Within DFT (PBEsol), B₄NPAs₂ (space group P4̄m2) is found to have a median energy of optical excitations of 6.060 eV. Na₂TlNbO₄ (sodium thallium niobium oxide) (space group I4̄2m) (+2% equibiaxial strain in (110)) was studied in DFT-LDA, where its theoretical energy band gap equals 3.35 eV. In the lab, GeSe (Pnma) at ambient pressure shows a band gap of 1.13 eV (single crystal, room-temperature absorption). GeSe (space group P63/mmc) (at 1 GPa) was studied in DFT (PBEsol), where its theoretical energy band gap equals 0.00 eV. intermetallic MnRh₅Cu₂ (space group I4/mmm) was studied in r2SCAN+rVV10 (remark: doubtful: it includes the strain energy of another functional's geometry), where its enthalpy of formation equals -0.06 eV per atom.